{"compound": "CdZnAl4O8", "space_group": "No. 216", "method": "vdW-DF-cx", "formation enthalpy [eV per atom]": -2.70}
{"compound": "SnSiC2", "space_group": "P63mc", "method": "PET-OMAD-S+D3(BJ) (machine-learned potential)", "remark": "without LO-TO splitting", "highest Γ-point phonon frequency [cm⁻¹]": 879}
{"compound": "Nb3IrSi4", "space_group": "No. 6", "method": "r²SCAN+rVV10", "density of electronic states g(E) within roughly 0.2 eV on either side of the Fermi level [states/eV per atom]": 0.488}
{"compound": "MgZnO2", "space_group": "No. 99", "system": "-0.75% [001] uniaxial strain", "method": "rigid-ion Morse (force field)", "atomic volume [Å³/atom]": 9.3}
{"compound": "21R-SiC", "system": "+1.5% [0001] uniaxial strain", "method": "DFT-PBEsol", "direction-averaged hole mass m_h (harmonic mean) [m0]": 0.700, "strain energy [meV per atom]": 3.777, "uniaxial tensile stress (negative in compression) [GPa]": 7.809, "observed": "unstrained SiC (α, hexagonal, P63mc): hole mass 1 m_e"}
{"compound": "SnZnO2", "space_group": "Cm", "method": "PBE+D3(BJ)", "direction-averaged hole mass m_h (harmonic mean) [m0]": 0.356}
{"compound": "Ga4Se3S", "space_group": "P3m1", "method": "rev-vdW-DF2", "atomic volume [Å³/atom]": 24.2}
{"compound": "rhombohedral LaGaO3", "space_group": "No. 167", "system": "+2.4% isotropic strain within the (0001) plane", "method": "DFT-PBE", "theoretical minimum direct band gap [eV]": 2.917, "observed": "unstrained LaGaO3 (Pnma): band gap 4.4 eV"}